Calculated properties

| formula | symmetry | method | atomic volume [Å^3/atom] | observed |
|---|---|---|---|---|
| YInTe3 | P-3m1 | optB86b-vdW | 35.9 | - |
| SnCl3 | No. 148 | r²SCAN+rVV10 | 26.7 | - |
| BiSbTe2 | No. 156 | DFT (PBEsol) | 32.4 | - |
| YCu3Al2 | No. 65 | r2SCAN meta-GGA | 15.7 | - |
| CaAuSb | No. 216 | r²SCAN+rVV10 | 25.4 | CaAuSb (P63/mmc): volume 23.85 Å³/atom (diffraction) |
| MnRhAl2 | No. 123 | r2SCAN meta-GGA | 13.5 | - |
| FrGaSi2O6 | No. 20 | r2SCAN meta-GGA | 17.1 | - |
| ZrNiAl-type LaPdSn | - | r2SCAN meta-GGA | 24.0 | - |
| K2Be2TeS4 | No. 12 | r²SCAN+rVV10 | 23.3 | - |
| KHTeO3 | No. 4 | r²SCAN+rVV10 | 16.1 | - |
| ReO2 | No. 123 | r2SCAN meta-GGA | 10.9 | ReO2 (Pbcn): volume 10.41 Å³/atom (diffraction) |
| NaAsF6 | No. 8 | r2SCAN meta-GGA | 15.7 | - |